Simulation summary

With HSEsol, we obtain for wurtzite AlN a calculated bandgap energy of 5.4 eV. When it is measured, the band gap is 6.2 eV (adamantine, 300 K).
With HSE06, we obtain for NiVAsO6 (space group Cc) a calculated bandgap energy of 3.5 eV.
With PBEsol, we obtain for KNaNiF4 (space group I4mm) (under uniaxial strain of -1% in the [110] direction) a calculated bandgap energy of 0.5 eV.
Calculations on ordered Ge0.5Si0.5O2 (space group Ima2) (at 3 GPa) with HSE06 yield a calculated bandgap energy of 6.2 eV.
With WC, we obtain for GeHf3C3Sn (space group P3m1) a calculated bandgap energy of 0.0 eV.
Calculations on K2ZnZrO4 (space group F-43m) (at 3 GPa) with PBE0@PBE yield a calculated bandgap energy of 4.2 eV.
With PBEsol, we obtain for ordered Mg0.375Zn0.625O (space group P3m1) a calculated bandgap energy of 1.3 eV.
Calculations on ferroelectric LiTaO3 (+0.5% isotropic strain within the (0001) plane) with PBE0@PBE yield a calculated bandgap energy of 6.3 eV. In the lab, unstrained LiTaO3 (R3c) shows a band gap of 4.8 eV.
With rev-vdW-DF2, we obtain for SnSiSb2 (space group P4/mmm) a calculated bandgap energy of 0.0 eV.
Calculations on a 2D slab of WSTe with HSE06 yield a calculated bandgap energy of 1.7 eV.
With LDA, we obtain for rock-salt InN (space group Fm-3m) (-1.5% isotropic strain within the (001) plane) a calculated bandgap energy of 0.3 eV. Experiment gives unstrained InN (phase not stated) a band gap of 0.7 eV (approximate, revised value).
Calculations on ordered Cd0.5Zn0.5S0.5Se0.5 (space group P3m1) with HSE06@PBE yield a calculated bandgap energy of 1.4 eV. In experiments on Cd0.5Zn0.5S0.5Se0.5 (wurtzite, P63mc), the band gap is 2.43 eV (film, 300 K, optical transmission).
With revPBE, we obtain for a 2D slab of Sn2GeZnO4 a calculated bandgap energy of 2.6 eV.
With HSE06@PBE, we obtain for ferruccite (NaBF4) a calculated bandgap energy of 10.4 eV.
Calculations on AgCuO (space group Cmcm) (+1.5% isotropic strain within the (100) plane) with PBEsol yield a calculated bandgap energy of 0.8 eV.
With HSE06@PBE, we obtain for CdSnS2 (space group P3m1) a calculated bandgap energy of 1.3 eV.